Calculated properties

We ran r²SCAN on CoTi2O5 in Cmcm and found that its volumetric elastic modulus is 190 GPa, its elastic shear modulus is 67.8 GPa and its Young's modulus of elasticity is 182 GPa.

We ran r²SCAN+rVV10 on ZrSeS in P21/m and found that its magnetic moment per atom is 0.0 μB per atom.

We ran GGA-PBEsol on LaCr2Si2C in P4/mmm (remark: the magnetic order is undecided) and found that its magnetic moment per atom is 0.1 μB per atom.

We ran r²SCAN on FeCo10B3 in Fm-3m and found that its volumetric swelling on hydrogen uptake is 2.1 %, its mean hydrogen binding energy at interstitial sites is -0.18 eV, its inserted H per f.u. is 1.5, its ΔE vs. competing phases (H-filled host) is 82 meV per atom and its volume increase per H atom is 1.98 Å^3.

We ran diffusion Monte Carlo on cohesion (with LDA's fixed nodes, against r²SCAN+rVV10) on SiTeS in P21/c and found that its cohesive energy correction ΔE_coh from diffusion quantum Monte Carlo is -0.11 eV atom⁻¹.

When Ti3Se4 in Cmmm (nonmagnetic calculation) is calculated with r²SCAN, the volume per atom is 20 Å3/atom.

When the (100) surface of Nb3B2 in P4/mbm is calculated with r²SCAN, the WF is 3.8 eV. Measurements on Nb3B2 (P4/mbm) find a work function of 3.37 eV (298 K).

When Ba2SeO5 in Fmm2 is calculated with r²SCAN, the bulk modulus is 40 GPa.

When Hf3BN2 in Immm is calculated with r²SCAN, the bulk modulus is 241 GPa.

When PaCl5 in C2/c is calculated with HSE, the calculated smallest valence-to-conduction band separation at the same k-point is 3.79 eV.

We ran r²SCAN on Ti5S2 in C2/c and found that its crystal density is 4.72 g/cm3, its energy relative to competing phases is 77 meV per atom, its atomization energy per atom is 5.16 eV atom⁻¹ and its density of states at the Fermi level is 0.78 per eV per atom.

We ran r²SCAN on LaPt3P in I4mm and found that its calculated band gap Eg is 0.0 eV. Experimentally, LaPt3P (antiperovskite-based tetragonal, P4/nmm) has a band gap of 0 eV (a metal, no gap).

We ran AFQMC on cohesion (against r²SCAN) on BaCa2MgSi2O8 in P-3 and found that its ΔE_coh (AFQMC − DFT) is -0.06 eV atom⁻¹.

When wurtzite CoO is calculated with r²SCAN+U, the formation energy from the elements is -1.2 eV atom⁻¹. As measured, CoO (Fm-3m) has a formation enthalpy of -1.23 eV/atom (298 K).

We ran r²SCAN on BaLa2Co in P-3m1 and found that its formation energy from the elements is 0.0 eV atom⁻¹.

When B3 BeTe is calculated with r²SCAN, the volume per atom is 23 Å3/atom.

When CrF3 in R-3c is calculated with r²SCAN+U, the crystal density is 3.90 g/cm3 and the energy relative to competing phases is -209 meV per atom. In the lab, CrF3 (R-3c) shows a density of 3.8 g/cm³ (rhombohedral).

We ran the RPA on the volume (on r²SCAN's orbitals) on Th2AlSi2 in P4/mbm and found that its volume in the random-phase approximation is 22.45 Å3/atom.

When Sr2FePdO6 in R-3 is calculated with the RPA on formation and cohesion (on r²SCAN's orbitals), the RPA atomization energy per atom is 4.41 eV atom⁻¹ and the formation energy in the random phase approximation is -1.85 eV atom⁻¹.

When the (010) surface of MnFeGa in Pnma is calculated with r²SCAN, the surface energy σ is 1.9 J/m².

When Ti3Ta2B6 in Cmmm is calculated with r²SCAN, the formation energy from the elements is -1.0 eV atom⁻¹.

We ran r²SCAN on rock-salt YS in Fm-3m and found that its formation energy from the elements is -2.3 eV atom⁻¹.

We ran r²SCAN on LiCaN in Pnma and found that its bulk modulus is 75 GPa.

When BiAlS2 in P21 is calculated with HSE, the calculated smallest valence-to-conduction band separation at the same k-point is 0.91 eV.

When Hg2P2O7·2H2O in P-1 is calculated with the RPA on the volume (on r²SCAN's orbitals), the volume in the random-phase approximation is 11.11 Å3/atom. In the lab, it shows a volume of 11.19 Å³/atom (diffraction).

When FeGa3 in P42/mnm is calculated with r²SCAN, the bulk modulus is 118 GPa.

When MgFeCrO4 in Imma is calculated with derived from the RPA on the spins' coupling (on r²SCAN+U's orbitals), the RPA energy of the ferromagnetic state relative to the most stable antiparallel order is 34 meV per magnetic atom.

When the (11-1) face of AlTiNbO6 in Pc is calculated with r²SCAN, the surface energy σ is 1.1 J/m².

We ran r²SCAN on Ti5Sn in Cmcm and found that its formation energy from the elements is -0.2 eV atom⁻¹.

We ran r²SCAN on UCo5 in R-3m (nonmagnetic calculation) and found that its crystal density is 12.11 g/cm3, its atomization energy per atom is 4.61 eV atom⁻¹ and its density of states at the Fermi level is 1.57 per eV per atom.

When β-ZrNCl is calculated with diffusion Monte Carlo on cohesion (with LDA's fixed nodes), the E_coh (DMC) is 6.197 eV atom⁻¹.

We ran r²SCAN on the (20-21) face of ScFeGe in P-62m and found that its surface energy σ is 1.6 J/m².